Calculations on LaAu₅Zn in I-4m2 with HSE06 yield a V/N of 19.7 Å³/atom.
Calculations on iridium monoboride in I4₁md with rev-vdW-DF2 yield a V/N of 10.6 Å³/atom.
Calculations on Zn₄SSe₂Te in P3m1 with PET-OMat-S (machine-learned potential) yield a V/N of 24.2 Å³/atom.
Calculations on CaScLi₂Ga₂ in P-3m1 ((0001) plane strained biaxially by +4.5%) with HSE06 yield a V/N of 22.6 Å³/atom.
With MACE-MPA-0 (machine-learned potential), we obtain for BaSrMnWO₆ in F-43m a V/N of 14.2 Å³/atom.
With r²SCAN, we obtain for GaAl₂P₃ in I-4m2 (pressurized to 0.5 GPa) a V/N of 20.3 Å³/atom.
With HSE06, we obtain for Ga4AlBN6 in R3 (at 4 GPa) a V/N of 10.0 Å³/atom.
With LDA, we obtain for Zr4Si2CN in P-3m1 (-1.5% biaxial strain in the (0001) plane) a V/N of 14.9 Å³/atom.
Calculations on ordered AlP₀.₆Sb₀.₄ in Imm2 with PBEsol yield a V/N of 23.5 Å³/atom.
Calculations on MgZn₂WN₄ in I-42m with PBEsol yield a V/N of 12.3 Å³/atom.
Calculations on Sc₄InAl₃N₈ in R3m with HSE06 yield a V/N of 10.3 Å³/atom.
As measured, LaAg (Pm-3m) has a volume of 26.58 Å³/atom (diffraction). With PBEsol, we obtain for LaAg in Cmcm a V/N of 27.2 Å³/atom.
In experiments on NaBiO2 (C2/c), the volume is 15.60 Å³/atom (diffraction). With r²SCAN, we obtain for NaBiO₂ in C2/c a V/N of 15.5 Å³/atom.
With r²SCAN, we obtain for CsAuHgTe₂ in Cmme a V/N of 38.0 Å³/atom.
With HSE06, we obtain for Ge2Sn3 in R3m (+4.5% biaxial strain in the (0001) plane) a V/N of 32.2 Å³/atom.
Calculations on Zr4Ag in I4/mmm with r²SCAN+SOC yield a V/N of 21.9 Å³/atom.